Calculated properties

Formula, Symmetry, System, Functional, Result, lab value
Ag₂SiSe₃, Cmc2₁, -, r2SCAN meta-GGA, lattice parameter along the a axis 12.15 Å; unit cell dimension b 7.321 Å; unit-cell edge length c 6.663 Å; density ρ 5.386 g/cm^3; nearest-neighbor distance averaged over all atoms 2.380 Å, -
Cs₂TaOBr₅, I4mm, P = 6 GPa, HSE06 hybrid DFT, lattice parameter along the a axis 6.958 Å; unit-cell edge length c 10.16 Å; density ρ 5.820 g/cm^3; nearest-neighbor distance averaged over all atoms 2.587 Å; minimum first-shell distance around Ta 1.740 Å; longest Ta bond length in the first coordination shell 1.740 Å, -
C₇H₄Br₂O, P2₁/m, (010) plane strained biaxially by +3%, HSE06+D3, lattice parameter along the a axis 4.211 Å; unit cell dimension b 14.66 Å; unit-cell edge length c 6.327 Å; density ρ 2.245 g/cm^3; nearest-neighbor distance averaged over all atoms 1.259 Å; minimum first-shell distance around H 1.084 Å, -
Hf₃Zr₃PtSb₂, P-62m, (0001) plane strained biaxially by +2%, r2SCAN meta-GGA, lattice parameter along the a axis 7.947 Å; unit-cell edge length c 3.632 Å; density ρ 10.43 g/cm^3; nearest-neighbor distance averaged over all atoms 2.875 Å; minimum first-shell distance around Hf 2.690 Å; longest Hf bond length in the first coordination shell 2.690 Å, -
C₆H₅ClN₂O₂, Pc, P = 1 GPa, rVV10, lattice parameter along the a axis 10.89 Å; unit cell dimension b 3.554 Å; unit-cell edge length c 16.68 Å; density ρ 1.790 g/cm^3; nearest-neighbor distance averaged over all atoms 1.203 Å; minimum first-shell distance around O 1.256 Å, "C6H5ClN2O2 (Pc): a = 11.272, b = 3.802, c = 17.016 Å (single crystal, 293 K, single-crystal diffraction, on the paper's own axes)"
Ba₂BiSb₃O₈, Cm, -, r²SCAN+D3(BJ), lattice parameter along the a axis 19.71 Å; unit cell dimension b 4.270 Å; unit-cell edge length c 6.813 Å; density ρ 5.703 g/cm^3; nearest-neighbor distance averaged over all atoms 2.080 Å; interaxial angle β in the conventional cell 97.20 deg, -
CaZrSeO₆, P312, (11-20) plane strained biaxially by +0.8%, HSE06 hybrid DFT, lattice parameter along the a axis 5.224 Å; unit-cell edge length c 4.999 Å; density ρ 4.336 g/cm^3; nearest-neighbor distance averaged over all atoms 1.899 Å; minimum first-shell distance around O 1.793 Å; longest O bond length in the first coordination shell 1.799 Å, -
Pd₈Sn₃Pb, Pm, uniaxially strained by -2% along [100], r2SCAN meta-GGA, lattice parameter along the a axis 5.640 Å; unit cell dimension b 4.398 Å; unit-cell edge length c 8.275 Å; density ρ 11.45 g/cm^3; nearest-neighbor distance averaged over all atoms 2.710 Å; minimum first-shell distance around Pd 2.669 Å, -
Sc₃AlN₄, P2₁/m, -, r2SCAN meta-GGA, lattice parameter along the a axis 5.402 Å; unit cell dimension b 3.113 Å; unit-cell edge length c 10.32 Å; density ρ 4.231 g/cm^3; nearest-neighbor distance averaged over all atoms 2.170 Å; interaxial angle β in the conventional cell 99.69 deg, -
TiRuAl, Amm2, -, r2SCAN meta-GGA, lattice parameter along the a axis 7.998 Å; unit cell dimension b 5.223 Å; unit-cell edge length c 8.818 Å; density ρ 6.345 g/cm^3; nearest-neighbor distance averaged over all atoms 2.583 Å; minimum first-shell distance around Ti 2.687 Å, -
Ba₂PtNi₃, R-3m, uniaxially strained by -2% along [0001], r2SCAN meta-GGA, lattice parameter along the a axis 5.493 Å; unit-cell edge length c 12.85 Å; density ρ 9.586 g/cm^3; nearest-neighbor distance averaged over all atoms 2.803 Å; minimum first-shell distance around Ba 3.082 Å; longest Ba bond length in the first coordination shell 3.326 Å, -
MnCo₂Al₃, P4/mmm, -, DFT (PBEsol), lattice parameter along the a axis 2.817 Å; unit-cell edge length c 8.809 Å; density ρ 6.028 g/cm^3; nearest-neighbor distance averaged over all atoms 2.458 Å, -
La₄Ir₃Zn, Pmm2, uniaxially strained by +3% along [100], r2SCAN meta-GGA, lattice parameter along the a axis 4.156 Å; unit cell dimension b 4.396 Å; unit-cell edge length c 10.91 Å; density ρ 9.976 g/cm^3; nearest-neighbor distance averaged over all atoms 2.841 Å; minimum first-shell distance around La 2.814 Å, -
CsSn₂Br₅, I4/mcm, uniaxially strained by -1.5% along [110], r2SCAN meta-GGA, lattice parameter along the a axis 8.507 Å; unit-cell edge length c 15.74 Å; density ρ 4.490 g/cm^3; nearest-neighbor distance averaged over all atoms 2.902 Å; minimum first-shell distance around Br 2.730 Å; longest Br bond length in the first coordination shell 3.134 Å, "unstrained CsSn2Br5 (I4/mcm): a = 8.483, c = 15.28 Å (diffraction)"
Hg4SrAs2, R-3m, -0.8% uniaxial strain along [11-20], r2SCAN meta-GGA, lattice parameter along the a axis 5.040 Å; unit-cell edge length c 24.54 Å; density ρ 9.666 g/cm^3; nearest-neighbor distance averaged over all atoms 2.928 Å; minimum first-shell distance around As 2.834 Å; longest As bond length in the first coordination shell 3.612 Å, -
Y₂HfO₅, Cmcm, (001) plane strained biaxially by -1.2%, r2SCAN meta-GGA, lattice parameter along the a axis 4.036 Å; unit cell dimension b 11.04 Å; unit-cell edge length c 10.90 Å; density ρ 5.963 g/cm^3; nearest-neighbor distance averaged over all atoms 2.097 Å; minimum first-shell distance around Hf 2.006 Å, -
Ir₂₁B₆Sn₂, Fm-3m, P = 5 GPa, r2SCAN meta-GGA, lattice parameter along the a axis 11.44 Å; density ρ 19.25 g/cm^3; nearest-neighbor distance averaged over all atoms 2.310 Å; minimum first-shell distance around Ir 2.245 Å; longest Ir bond length in the first coordination shell 2.699 Å; relative change in volume ΔV/V0 -1.457 %, -
Fe₅Co₅PtNi, Imm2, (001) plane strained biaxially by -1%, DFT (PBEsol), lattice parameter along the a axis 3.870 Å; unit cell dimension b 3.873 Å; unit-cell edge length c 18.05 Å; density ρ 10.16 g/cm^3; nearest-neighbor distance averaged over all atoms 2.415 Å; minimum first-shell distance around Pt 2.548 Å, -
Ti₃Pt₃Ge₂Si, Imm2, (001) plane strained biaxially by -0.8%, r2SCAN meta-GGA, lattice parameter along the a axis 4.153 Å; unit cell dimension b 12.47 Å; unit-cell edge length c 5.982 Å; density ρ 9.676 g/cm^3; nearest-neighbor distance averaged over all atoms 2.534 Å; minimum first-shell distance around Pt 2.508 Å, -
In₄AlN₄As, R3m, uniaxially strained by -1.2% along [0001], r2SCAN meta-GGA, lattice parameter along the a axis 3.565 Å; unit-cell edge length c 44.90 Å; density ρ 6.220 g/cm^3; nearest-neighbor distance averaged over all atoms 2.127 Å; minimum first-shell distance around Al 1.857 Å; longest Al bond length in the first coordination shell 2.115 Å, -
Hf₂VS₂Se₄, Cm, -, r²SCAN+D3(BJ), lattice parameter along the a axis 18.69 Å; unit cell dimension b 3.609 Å; unit-cell edge length c 6.028 Å; density ρ 6.435 g/cm^3; nearest-neighbor distance averaged over all atoms 2.530 Å; interaxial angle β in the conventional cell 90.28 deg, -
C₂H₆Hg, P2₁/c, -, r²SCAN+D3(BJ), lattice parameter along the a axis 3.855 Å; unit cell dimension b 7.539 Å; density ρ 4.005 g/cm^3; nearest-neighbor distance averaged over all atoms 1.203 Å; interaxial angle β in the conventional cell 117.1 deg; minimum first-shell distance around Hg 2.104 Å, -
Cd₆LaSc, P4/mmm, (001) plane strained biaxially by +0.8%, r2SCAN meta-GGA, lattice parameter along the a axis 5.064 Å; unit-cell edge length c 7.199 Å; density ρ 7.721 g/cm^3; nearest-neighbor distance averaged over all atoms 3.063 Å; minimum first-shell distance around La 3.201 Å; longest La bond length in the first coordination shell 3.600 Å, -
TiV2CrC4, R3m, -, r2SCAN meta-GGA, lattice parameter along the a axis 2.945 Å; unit-cell edge length c 28.92 Å; density ρ 5.728 g/cm^3; nearest-neighbor distance averaged over all atoms 2.071 Å; minimum first-shell distance around Ti 2.125 Å; longest Ti bond length in the first coordination shell 2.132 Å, -